{"formula": "beta-NaFeO₂", "observed": "volume 13.60 Å³/atom (diffraction)", "xc": "vdW-DF3-opt2", "V/N [Å3/atom]": 13.4}